DFT results

HSE06 gives Mg2AgInSe4 [Cm] a calculated band gap of 1.14 eV.

TASK predicts that Mn2GeS4 [I-42m] has a calculated band gap of 2.23 eV.

PBEsol gives B3AlP2As2 [R3m] a calculated band gap of 0.00 eV.

Experimentally, Cd0.25Zn0.75S (alloy, P63mc) has a band gap of 3.2 eV (film, optical absorption). B3LYP gives CdZn3S4 [Amm2] (+1.6% biaxial strain in the (001) plane) a calculated band gap of 3.09 eV.

r2SCAN+D3(BJ) gives BiSb3Nb4O16 [P1] a calculated band gap of 2.73 eV.

r²SCAN gives Sc2Te2O6ClF [Pm] a calculated band gap of 3.68 eV.

HISS+SOC gives V5Ru [Cmmm] a calculated band gap of 0.00 eV.

r2SCAN+SOC gives V6C3N2 [C2/m] a calculated band gap of 0.00 eV.

HSEsol predicts that MoRu2Ni [P-6m2] (at 3 gigapascals) has a calculated band gap of 0.00 eV.

HSE06 predicts that La3Au2Zn [P4/mmm] has a calculated band gap of 0.00 eV.

HSE06 predicts that In3TaS4 [I-43m] has a calculated band gap of 2.70 eV.

HSE06 predicts that NbWB2 [Pmc21] has a calculated band gap of 0.00 eV.

B3LYP gives Ba2OsBiO6 [R-3] (-0.75% uniaxial strain along [1-100]) (remark: not the ground state; doubtful: the cells may differ in a second way, such as a distortion that only some of them made, so their differences needn't come from the stated change) a calculated band gap of 2.35 eV.

PBEsol predicts that Li2ZnBr4 [I-4] has a calculated band gap of 3.81 eV.

B3LYP predicts that ordered Cs0.5Rb0.5H [R3m] has a calculated band gap of 4.05 eV.

optB88-vdW predicts that Ru2CuAg [Pmmm] (lattice fixed to that of Ru2IrAg) has a calculated band gap of 0.00 eV.

M06-SX predicts that α-CdSO4 [Pmn21] has a calculated band gap of 5.84 eV.

r2SCAN+D3(BJ)-ATM gives NaYAs2O7 [C2] a calculated band gap of 4.56 eV.

As measured, unstrained LiO (P63/mmc) has an optical gap of 3.0 eV (powder, 295 K, UV/Vis diffuse reflectance). HSE06 predicts that Föppl-structure LiO (+1.6% (0001) biaxial strain, out-of-plane dimension fixed) has a calculated band gap of 4.28 eV.

PBE0 gives Cd3ZnS3Te [P3m1] (-1.5% (0001) biaxial strain) a calculated band gap of 1.19 eV.

HSE06 gives LiZrRuAs [F-43m] a calculated band gap of 1.30 eV.

LDA predicts that Au2Si [Fm-3m] has a calculated band gap of 0.00 eV.

WC gives YGdAl4 [F-43m] a calculated band gap of 0.00 eV.

HSE06 gives CaZnOTe [P63mc] (lattice fixed to that of SrZnOTe) a calculated band gap of 2.46 eV.

HSEsol gives Mg3Al3Sb3SO2 [Cm] (lattice fixed to that of Cd3Al3Sb3SO2) a calculated band gap of 0.49 eV.

PBEsol gives inverse Heusler Fe2CoSi [F-43m] (+0.75% biaxial strain in the (001) plane) a calculated band gap of 0.00 eV.

HSE12s+SOC gives La4Pb3SiO4 [I4mm] a calculated band gap of 0.00 eV.

HSE06 predicts that AgZn2Ga [R3m] (under +2.25% shear between [1-100] and [11-20]) has a calculated band gap of 0.00 eV.

rMS-RPBEl gives ordered Zr0.5Ti0.5Al [P4/mmm] a calculated band gap of 0.00 eV.

HISS gives anti-CdI2-type Ti2O [P-3m1] (-2% uniaxial strain along [1-100]) a calculated band gap of 0.00 eV.

In experiments on unstrained Y2BiO2 (I4/mmm), the band gap is 0 eV (a metal, no gap). HISS gives Y2BiO2 [I4/mmm] (ε_[100] = +4.5%, uniaxial) a calculated band gap of 0.00 eV.

HSE06 gives EuPdZnAl2 [Fmm2] a calculated band gap of 0.00 eV.